Simulation summary

Formula & Symmetry & System & experiment & Theory & Remark & Result \\
\hline
WPO$_5$ & C2/c & - & - & mBEEF & - & mean density of states in a window of roughly ±0.4 eV centred on E$_F$ 0.409 states/eV per atom \\
BaO$_2$F & R3m & neutral fluorine vacancy defect, 32-atom supercell, referenced to the pure elements & - & DFT (PBEsol) & - & formation enthalpy 2.1 eV \\
CoZnSnO4 & Imma & Zn_Co (q = 0), periodic cell with 28 atoms & - & DFT (PBEsol) & - & mean density of states in a window of roughly ±0.4 eV centred on E$_F$ 0.341 states/eV per atom; DOS spin polarization near E$_F$ -83.48 %; total magnetic moment per cell 9.064 Bohr magnetons; maximum site-projected spin moment 2.534 Bohr magnetons \\
VAl5 & - & (10-10) film, about 13 Å thick ({11-20} on the underlying hexagonal axes) & - & DFT (PBEsol) & - & magnetic moment per atom 0.1 μB per atom \\
Al$_2$CuNi$_3$ & P4/mmm & (110) face, film thickness 6.1 Å & - & MS-B86bl & - & mean density of states in a window of roughly ±0.2 eV centred on E$_F$ 0.449 states/eV per atom \\
Al$_3$Cu$_3$Ir$_2$ & P3m1 & - & - & DFT (LDA) & - & mean density of states in a window of roughly ±0.2 eV centred on E$_F$ 0.325 states/eV per atom \\
PdSrF$_6$ & R$\bar{3}$ & - & - & hybrid DFT (HSE06) & - & calculated widest DOS gap near the Fermi level E$_F$ 4.570 eV; calculated gap between the highest occupied and lowest unoccupied levels 4.570 eV \\
Ni2Al5 & - & (001) film, about 10 Å thick, with Ti for the outermost Al & - & DFT (LDA) & - & mean density of states in a window of roughly ±0.2 eV centred on E$_F$ 0.609 states/eV per atom \\
CuFeNb$_3$ & Fmmm & - & - & DFT (PBEsol) & - & mean density of states in a window of roughly ±0.4 eV centred on E$_F$ 1.096 states/eV per atom \\
Ga$_4$AuCu$_3$Sc$_4$ & Pm & - & - & PET-MAD-S 1.6 (machine-learned potential) & - & cell volume per atom 17 A^3/atom \\
NbPtSi & Pnma & (110) surface, 4.9 Å film & - & DFT (PBEsol) & - & mean density of states in a window of roughly ±0.2 eV centred on E$_F$ 0.609 states/eV per atom \\
ZnMgSr$_2$ & - & (110) slab, ~8 Å thick & - & PBEsol+D3(BJ) & - & work function Φ 2.9 eV \\
Bi$_2$Ca$_3$NaH & Immm & (010) face, film thickness 9.4 Å & - & DFT (PBEsol) & - & surface energy σ 0.7 J/m2 \\
Zn$_4$S$_2$SeTe & Pmm2 & neutral antisite selenium on the tellurium sublattice, supercell of 32 atoms & - & MN15 & - & calculated widest DOS gap near the Fermi level E$_F$ 3.344 eV; calculated gap between the highest occupied and lowest unoccupied levels 3.344 eV \\
Al$_3$Ga$_3$P$_5$As & P2 & tin substituting for aluminum (next to 1 As and 3 P), substituted fraction x = 1/6 & - & DFT (LDA) & doubtful: it includes the strain energy of another functional's geometry & substitutional energy 1.9 eV \\
AlGaAsSb & R3m & (11$\bar{2}$0) face, film thickness 6.3 Å & - & PET-MAD-S 1.6 (machine-learned potential) & - & surface energy σ 0.7 J/m2 \\
beta-CuCNS & P6$_3$mc & - & band gap 3.6 eV & hybrid DFT (HSE06) & - & calculated widest DOS gap near the Fermi level E$_F$ 3.102 eV; calculated gap between the highest occupied and lowest unoccupied levels 3.102 eV \\
Si$_{11}$C & P3m1 & - & - & BEEF-vdW & - & mean density of states in a window of roughly ±0.4 eV centred on E$_F$ 0.063 states/eV per atom \\
HfScTe$_4$ & P2/m & 2D sheet, thickness 1 layer & - & PET-MAD-S 1.6 (machine-learned potential) & doubtful: it includes the strain energy of another functional's geometry & ΔE$_f$ -1.0 eV/atom \\
Zn2GaPN4 & I-4 & (100) surface, 6.7 Å film & - & hybrid DFT (HSE06) & doubtful: the cell's symmetry or starting geometry may have kept it from a lower structure & ionisation energy 6.7 eV \\
Ta2RuCo5 & Cmmm & - & - & hybrid DFT (HSE06) & - & mean density of states in a window of roughly ±0.4 eV centred on E$_F$ 0.329 states/eV per atom \\
Cu$_4$Co$_7$Ru$_3$ & P3m1 & - & - & PET-OMat-S (machine-learned potential) & - & elastic stiffness constant C$_{44}$ 67.21 GPa; Poisson's ratio (Hill) 0.305 \\
U3O8 & P-62m & (10-10) surface, 5.9 Å film & - & LDA+U & doubtful: it includes the strain energy of another functional's geometry & surface energy σ 1.0 J/m2 \\
AlPt$_3$ & P4/mbm & lithium substituting for aluminum, substituted fraction x = 1/8 & - & SevenNet-l3i5 (machine-learned potential) & - & substitutional energy 1.2 eV \\
Mo$_3$WTaS$_{10}$ & Cm & 2D sheet, thickness 1 layer & - & PET-OMat-S (machine-learned potential) & doubtful: it includes the strain energy of another functional's geometry & ΔE$_f$ -0.9 eV/atom \\
Nb$_2$Ta$_6$Ti & P$\bar{3}$m1 & hafnium substituting for niobium, substituted fraction x = 1/8 & - & MACE-MPA-0 (machine-learned potential) & - & substitutional energy 0.3 eV \\
TiSnPtSe6 & P312 & sheet, 1 layer & - & rVV10 & - & calculated minimum direct band gap 0.434 eV \\
CsCl-type AlRu & - & - & - & LAK & - & n at 193 nm 2.338; extinction coefficient k at 193 nm 0.925 \\
Ga$_2$GeSe & I$\bar{4}$2d & (110) face, film thickness 10.1 Å & - & DFT (r2SCAN) & - & EA 4.1 eV \\
AlInPSb & P3m1 & neutral antisite antimony on the phosphorus sublattice, supercell of 36 atoms & - & LAK & - & mean density of states in a window of roughly ±0.4 eV centred on E$_F$ 0.043 states/eV per atom \\
IrZr$_3$Hf$_3$Sb$_2$ & P31m & neutral antisite zirconium on the hafnium sublattice, supercell of 27 atoms & - & DFT (r2SCAN) & - & mean outward displacement of first-shell atoms from the defect site 0.000 Å; max. displacement of host atoms 0.014 Å \\
InCu$_4$Gd & F$\bar{4}$3m & neutral gadolinium vacancy defect, supercell of 24 atoms & - & PBEsol+SOC & doubtful & total magnetic moment per cell 21.32 Bohr magnetons; maximum site-projected spin moment 6.767 Bohr magnetons; largest orbital moment magnitude on any atom 0.043 Bohr magnetons \\